{"compound": "Li2NiPbO4", "space_group": "P2/m, no. 10", "method": "DFT (r2SCAN)", "maximum site-projected spin moment [μB]": 1.667}
{"compound": "C14H12CoN2O10", "space_group": "P-1, no. 2", "method": "hybrid DFT (HSE06)", "maximum site-projected spin moment [μB]": 2.705}
{"compound": "CrRhF6", "space_group": "P-31c, no. 163", "method": "GAM", "maximum site-projected spin moment [μB]": 2.923}
{"compound": "Ni2SiO4", "space_group": "Fd-3m, no. 227", "system": "ε = -1.5% along [111], all other strain components zero", "method": "DFT (PBEsol)", "maximum site-projected spin moment [μB]": 1.551, "strain energy per atom [meV/atom]": 2.443, "stress along the uniaxial loading direction (positive for tension) [GPa]": -5.181, "experimental value": "unstrained Ni2SiO4 (Pnma): ordered moment 2.03 μB (for Ni, 2 K, neutron powder diffraction)"}
{"compound": "Ti2Si2O7", "space_group": "C2/m, no. 12", "system": "lattice fixed to that of Sc2Si2O7", "method": "MVS", "maximum site-projected spin moment [μB]": 0.894}
{"compound": "SrCoGaO6", "space_group": "P312", "method": "DFT (r2SCAN)", "maximum site-projected spin moment [μB]": 1.388}
{"compound": "Zn7CuO8", "space_group": "P4/mmm, no. 123", "method": "HISS", "maximum site-projected spin moment [μB]": 0.814}
{"compound": "KCrF6", "space_group": "R-3, no. 148", "system": "parallel spins", "method": "DFT (LDA)", "maximum site-projected spin moment [μB]": 0.797}
{"compound": "MnS6F2", "space_group": "C2/m, no. 12", "system": "ferromagnetic", "method": "r²SCAN+rVV10", "maximum site-projected spin moment [μB]": 4.555}
{"compound": "CdLa2MnO6", "space_group": "R3, no. 146", "system": "R3 configuration, 57% heteroatomic pairs", "method": "DFT (r2SCAN)", "maximum site-projected spin moment [μB]": 2.660, "energy relative to the R-3 ordering [meV/atom]": 68.29}
{"compound": "CrSiO3", "space_group": "Pmma, no. 51", "system": "lattice fixed to that of ZnSiO3", "method": "rev-vdW-DF2", "maximum site-projected spin moment [μB]": 3.576}
{"compound": "Ca2CuF8", "space_group": "C2/m, no. 12", "system": "(010) plane strained biaxially by +3%", "method": "DFT (r2SCAN)", "maximum site-projected spin moment [μB]": 0.620, "strain energy per atom [meV/atom]": 10.96, "average of the two in-plane principal stresses (tension taken as positive) [GPa]": 4.756}
{"compound": "AgCrP2S6", "space_group": "P2/c, no. 13", "system": "ε = +2.4% along [001], all other strain components zero", "method": "hybrid DFT (HSE06)", "remark": "not the ground state", "maximum site-projected spin moment [μB]": 2.925}
{"compound": "Sr2FeNbO6", "space_group": "I4/m", "method": "optPBE-vdW", "remark": "not the ground state", "maximum site-projected spin moment [μB]": 2.295}
{"compound": "GdAlH6", "space_group": "R-3m, no. 166", "system": "lattice fixed to that of PrAlH6", "method": "DFT (r2SCAN)", "maximum site-projected spin moment [μB]": 6.758}
{"compound": "Na3Mn2BiO6", "space_group": "C2, no. 5", "method": "PBEsol+SOC", "maximum site-projected spin moment [μB]": 3.487, "largest orbital moment magnitude on any atom [μB]": 0.001}